Calculated properties

We ran GGA-PBEsol on CrFeB8 in P2/m (-1.5% uniaxial strain along [100]) and found that its energy relative to the unstrained structure is 2.532 meV per atom and its longitudinal stress in uniaxial tension (+) or compression (−) is -7.553 GPa.

We ran rev-vdW-DF2 on hexagonal boron nitride (+0.75% biaxial strain in the (0001) plane) and found that its energy relative to the unstrained structure is 3.190 meV per atom and its average in-plane stress (σxx + σyy)/2 (tensile > 0) is 7.814 GPa.

When wurtzite gallium mononitride (-1.5% biaxial strain in the (0001) plane) is calculated with r²SCAN+D3(BJ)-ATM, the softest optical mode frequency at q = 0 (negative if unstable) is 140.2 cm⁻¹, the direction-averaged optical dielectric constant is 5.324 and the n∞ (orientational average) is 2.307. In experiments on unstrained GaN (P63mc), the electronic permittivity is 5.3 and the refractive index is 2.6 (at 400 nm).

When CrTiN2 in P4/mmm (+1.2% uniaxial strain along [001]) is calculated with r²SCAN, the average DOS within approximately ±0.2 eV of the Fermi level is 0.313 states/eV per atom, the average Fermi velocity is 5.928 10⁵ m/s, the spin polarization around the Fermi energy is -16.24 %, the largest local spin magnetic moment μ_spin is 2.699 Bohr magnetons, the energy relative to the unstrained structure is 2.253 meV per atom and the longitudinal stress in uniaxial tension (+) or compression (−) is 6.381 GPa.

When HfPtSi in F-43m is calculated with r²SCAN, the volume per atom is 19 Å³/atom. Experiment gives HfPtSi (Pnma) a volume of 15.91 Å³/atom (diffraction).

We ran PET-OMat-S (machine-learned potential) on PdNi2 in Immm and found that its bulk modulus is 186 GPa.

When ScCu2GaO4 in P-3m1 is calculated with LDA (remark: doubtful), the directional harmonic mean hole mass ⟨1/mh*⟩⁻¹ is 1.203 m_0.

When WC-type hafnium(III) nitride is calculated with MACE-MPA-0 (machine-learned potential), the volume per atom is 12 Å³/atom. When HfN (Fm-3m) is measured, the volume is 11.53 Å³/atom (diffraction).

We ran LAK on IrCu3 in Cmmm (at 4 GPa) and found that its average DOS within approximately ±0.2 eV of the Fermi level is 0.518 states/eV per atom and its average Fermi velocity is 5.476 10⁵ m/s.

We ran revPBE on Ba3Sr3Mn2N6 in P-6 (+1.5% biaxial strain in the (0001) plane) and found that its average DOS within approximately ±0.4 eV of the Fermi level is 0.427 states/eV per atom, its spin polarization around the Fermi energy is 62.78 % and its largest local spin magnetic moment μ_spin is 1.184 Bohr magnetons.

We ran GGA-PBEsol on wurtzite cadmium(II) selenide in P63mc and found that its volume per atom is 28 Å³/atom. In the lab, CdSe (P63mc) shows a volume of 28.05 Å³/atom (diffraction).

When Th2CeO6 in Immm is calculated with GGA-PBEsol, the calculated E_gap is 2.0 eV.